Calculated properties

| crystal | symmetry | functional | remark | maximum zone-center phonon frequency (no LO-TO splitting) [cm⁻¹] | lab value |
|---|---|---|---|---|---|
| orthorhombic Y$_{2}$FeRuO$_{7}$ | Imma | r²SCAN+U | without LO-TO splitting | 749 | - |
| tetragonal Cu$_{2}$MoTe$_{4}$ | I-42m | r²SCAN+rVV10 | without LO-TO splitting | 277 | - |
| orthorhombic SrPdIn | Pnma | DFT (r2SCAN) | without LO-TO splitting | 146 | - |
| ZnCr2Se4 | Fd-3m | DFT (r2SCAN) | without LO-TO splitting | 300 | highest zone-centre phonon 297 cm⁻¹ (infrared spectroscopy) |